DFT results

Formula, Space group, System, Functional, Remark, Result, expt.
Sr2SiO4 (strontium orthosilicate), Fddd, "Ga(Si) defect, 1 in 6", HSE06, -, calculated maximum gap around the Fermi energy 4.862 eV; calculated E_gap (HOMO-LUMO) 0.348 eV; net spin magnetic moment per cell 1 Bohr magnetons; largest local spin magnetic moment μ_spin 0.227 Bohr magnetons, -
Mg2AgInTe4, I-42m, "Pb(In) defect, 1 in 5", HSE06, -, calculated maximum gap around the Fermi energy 0.910 eV; net spin magnetic moment per cell 1 Bohr magnetons; largest local spin magnetic moment μ_spin 0.148 Bohr magnetons, -
M-carbon (C), -, "Li(i)⁰ defect, 32-atom cell", PBEsol0, doubtful, calculated maximum gap around the Fermi energy 1.893 eV, "undoped C (phase not stated): band gap = 5.5 eV (293 K, insulating carbon)"
In2Si2O7 (indium disilicate), C2/m, "Ga(Si) defect, 1 in 8", DD-RSH-CAM, doubtful, calculated maximum gap around the Fermi energy 3.764 eV, -
Ba5Bi2O2, P4/mmm, "Se(Bi) defect (12-fold site), 1 in 8", DD-r2SCANH, -, calculated maximum gap around the Fermi energy 0.594 eV; largest local spin magnetic moment μ_spin 0.015 Bohr magnetons, -
Cu2GaAlO4, P-3m1, "Mg(Cu) defect, 12.5% Mg", HSE06, -, calculated maximum gap around the Fermi energy 1.909 eV; calculated E_gap (HOMO-LUMO) 0.280 eV; net spin magnetic moment per cell 0.994 Bohr magnetons; largest local spin magnetic moment μ_spin 0.086 Bohr magnetons, "undoped CuAl0.5Ga0.5O2 (alloy, R-3m): band gap = 2.84 eV (optical absorption)"
Cd2SSe, P-1, -, HSE06, -, calculated maximum gap around the Fermi energy 0.650 eV; calculated E_gap (HOMO-LUMO) 0.650 eV, -
In4Ga3P2As5, Cm, -, PBE0, -, calculated maximum gap around the Fermi energy 1.120 eV; calculated E_gap (HOMO-LUMO) 1.120 eV, -
Sr3InCrO6, R-3c, "Tl(In) defect, 1 in 4", HSE06, not the ground state, calculated maximum gap around the Fermi energy 2.894 eV; calculated E_gap (HOMO-LUMO) 2.894 eV; net spin magnetic moment per cell 12 Bohr magnetons; largest local spin magnetic moment μ_spin 2.600 Bohr magnetons, -
K2TeS3 (potassium thiotellurite), P21/c, -, PBEsol, -, calculated maximum gap around the Fermi energy 2.177 eV; calculated E_gap (HOMO-LUMO) 2.177 eV, -
orthorhombic Rb2AuBi intermetallic, Cmcm, "K replacing Rb, 1 out of 16", optB88-vdW, -, calculated maximum gap around the Fermi energy 0.841 eV; calculated E_gap (HOMO-LUMO) 0.841 eV, -
CaMgSbI, -, 2D sheet, HSE06, -, calculated maximum gap around the Fermi energy 2.132 eV; calculated E_gap (HOMO-LUMO) 2.132 eV, -
MgCd2HgTe4, Amm2, "V(Te)⁰ defect (next to 2 Cd and 2 Hg), 32-atom cell", r²SCAN, -, calculated maximum gap around the Fermi energy 1.429 eV; calculated E_gap (HOMO-LUMO) 1.429 eV, -
TeSe2, C2, -, HSE06+D3(BJ), -, calculated maximum gap around the Fermi energy 1.034 eV; calculated E_gap (HOMO-LUMO) 1.034 eV, -
SrPtTeO6, P312, "Xe(i)⁰ defect, 27-atom cell", PBEsol, -, calculated maximum gap around the Fermi energy 1.753 eV; calculated E_gap (HOMO-LUMO) 1.753 eV, -
Mg2Hg4Se3Te3, P1, -, HSE06, -, calculated maximum gap around the Fermi energy 0.473 eV; calculated E_gap (HOMO-LUMO) 0.473 eV, -
SnC2O4 (stannous oxalate), C2/c, "As(Sn) defect, 1 in 6", HSE06, -, calculated maximum gap around the Fermi energy 2.293 eV; calculated E_gap (HOMO-LUMO) 0.324 eV; net spin magnetic moment per cell 1 Bohr magnetons; largest local spin magnetic moment μ_spin 0.055 Bohr magnetons, -
LiHZnCO4, Pmn21, "P(O) defect (site 3 of 4), 1 in 16", DD-RSH-CAM, doubtful, calculated maximum gap around the Fermi energy 4.268 eV, -
Zn8S5Se3, Pmm2, "Br(Se) defect (site 2 of 2), 1 in 6", HSE06, -, calculated maximum gap around the Fermi energy 2.711 eV; calculated E_gap (HOMO-LUMO) 0.000 eV, -
NaNb3O8 (sodium triniobate), Ibam, "W(Nb) defect (8-fold site), 1 in 6", DD-PBE0, -, calculated maximum gap around the Fermi energy 2.607 eV; calculated E_gap (HOMO-LUMO) 1.284 eV; net spin magnetic moment per cell 1 Bohr magnetons; largest local spin magnetic moment μ_spin 0.515 Bohr magnetons, -
double perovskite Ba2YSbO6, -, "Bi(Sb) defect, 1 in 4", PBEsol, -, calculated maximum gap around the Fermi energy 2.334 eV; calculated E_gap (HOMO-LUMO) 2.334 eV, -
ScCuSe2, P2/m, -, HSE06, -, calculated maximum gap around the Fermi energy 1.066 eV; calculated E_gap (HOMO-LUMO) 1.066 eV, -
HfV2WO10, P4, -, mTASK, -, calculated maximum gap around the Fermi energy 1.662 eV; calculated E_gap (HOMO-LUMO) 1.662 eV, -
YInAlN3, P21, "Al(Y)⁰ defect, 36-atom cell", r²SCAN, -, calculated maximum gap around the Fermi energy 2.167 eV; calculated E_gap (HOMO-LUMO) 2.167 eV, -